Compound; Symmetry; Case; Method; Result; lab value
Ag₃Sb; Pmm2; -; r2SCAN; cell volume per atom 19.7 Å³/atom; volume 18.69 Å³/atom (diffraction)
rocksalt LaTe; Fm3̄m; -; PET-MAD-S 1.6 (machine-learned potential); cell volume per atom 33.5 Å³/atom; volume 32.91 Å³/atom (diffraction)
ordered PbS₀.₅Se₀.₅; R3̄m; -; PBEsol; cell volume per atom 27.0 Å³/atom; -
LiI; Fm-3m; at 4 GPa; HSE06@PBE; calculated band gap 5.31 eV; LiI (Fm-3m) at ambient pressure: band gap 5.9 eV
ordered Sc₀.₇₅Al₀.₂₅N; Cmmm; +0.8% biaxial strain in the (001) plane; PBEsol; frequency of the lowest Γ-point optical mode (negative values denote imaginary frequencies) 166.2 cm-1; -
ordered Hf₀.₅Zr₀.₅NbO₄; Pm; -1.5% uniaxial strain along [001]; PBEsol; cell volume per atom 10.9 Å³/atom; -
Ge7Se6Te; C2/m; -; LAK; electron band mass 0.27 mₑ; -
WAl₂B₂; Imm2; -; PBEsol; E_form 0.12 eV per atom; -